DFT results

ordered Al0.25In0.25Ga0.5As0.75Sb0.25 [Amm2] / DFT (PBEsol) / atomic volume 25.5 Å3/atom
ordered In0.25Al0.75P0.75As0.25 [Pmm2] / PET-OMat-S (machine-learned potential) / atomic volume 22.8 Å3/atom
SrSi2-type BaSi2, -1.2% biaxial strain in the (001) plane / hybrid DFT (HSE06) / atomic volume 24.8 Å3/atom [lab value: unstrained BaSi2 (P-3m1): volume = 25.20 Å³/atom (diffraction)]
W3Ge [Pm-3n] / DFT (r2SCAN) / atomic volume 15.3 Å3/atom
TiRhCuAl [F-43m] / MACE-MPA-0 (machine-learned potential) / atomic volume 14.1 Å3/atom
SrRuCdH6 [R3m] / DFT (r2SCAN) / atomic volume 11.1 Å3/atom
Rb3K3Te2SSe3 [R3] / r²SCAN+D3(BJ)-ATM / atomic volume 38.4 Å3/atom
PbCdSn2S4 [P2/m] / DFT (PBEsol) / atomic volume 23.2 Å3/atom